Computed values

Calculations on alpha-Zn3P2 [P42/nmc] with RPBE yield a calculated smallest direct band-gap energy E_g,dir of 0.40 eV. As measured, it has a band gap of 1.5 eV.
Calculations on La3CuGeSe7 [P63] with LDA yield a calculated smallest direct band-gap energy E_g,dir of 1.14 eV. Experiment gives it a band gap of 2.0 eV (hexagonal, approximate value).
Calculations on Ba4B11O20F [Cmc21] (on the r2SCAN structure) with HSE06 with spin-orbit coupling yield a calculated smallest direct band-gap energy E_g,dir of 6.69 eV.
Calculations on cubic spinel Ge3N4 with r2SCAN yield a calculated smallest direct band-gap energy E_g,dir of 2.62 eV.
With HSE06, we obtain for the europium selenide EuSe2 [I4/mcm] a calculated smallest direct band-gap energy E_g,dir of 1.57 eV.
With rev-vdW-DF2, we obtain for monoclinic GeP [C2/m] a calculated smallest direct band-gap energy E_g,dir of 0.45 eV. Experimentally, GeP (C2/m) has a band gap of 0.9 eV.
Calculations on the cesium mercury sulfide Cs2Hg3S4 [Ibam] with HSE06 yield a calculated smallest direct band-gap energy E_g,dir of 2.81 eV. Experiment gives Cs2Hg3S4 (Ibam) a band gap of 2.8 eV.
With DD-RSH-CAM with spin-orbit coupling, we obtain for the mercury indium selenide HgIn2Se4 [I-4] (geometry from r2SCAN plus rVV10 nonlocal correlation) a calculated smallest direct band-gap energy E_g,dir of 1.61 eV. In the lab, it shows a band gap of 1.58 eV (experimental column of Table 2).
Calculations on wulfenite (PbMoO4) [I41/a] (geometry optimized with r2SCAN) with PBEsol-1/2 yield a calculated smallest direct band-gap energy E_g,dir of 4.07 eV.
Calculations on the indium iodide InI [Cmcm] (geometry from r2SCAN plus rVV10 nonlocal correlation) with G0W0 from r2SCAN yield a calculated smallest direct band-gap energy E_g,dir of 2.09 eV.
Calculations on Li2In2SiS6 [Cc] with r2SCAN yield a calculated smallest direct band-gap energy E_g,dir of 2.63 eV. When it is measured, the band gap is 3.61 eV (powder).
With HSE06, we obtain for monoclinic PbCrO4 (geometry optimized with r2SCAN) a calculated smallest direct band-gap energy E_g,dir of 2.94 eV. As measured, it has a band gap of 2.3 eV (monazite, monoclinic P21/n, optical absorption).
Calculations on spinel-type K2Cd(CN)4 with r2SCAN+rVV10 yield a calculated smallest direct band-gap energy E_g,dir of 6.50 eV.
With r2SCAN0, we obtain for EuCd2P2 [P-3m1] a calculated smallest direct band-gap energy E_g,dir of 1.90 eV. In experiments on EuCd2P2 (P-3m1), the band gap is 1.23 eV (4 K, infrared transmission edge).
With revPBE+D3, we obtain for Tl2TeBr6 [P4/mnc] (remark: D3 may have made this false) a calculated smallest direct band-gap energy E_g,dir of 2.16 eV. In the lab, it shows an optical gap of 2.06 eV (optical).
With r2SCAN+D3, we obtain for ScCl3 [R-3] a calculated smallest direct band-gap energy E_g,dir of 4.29 eV.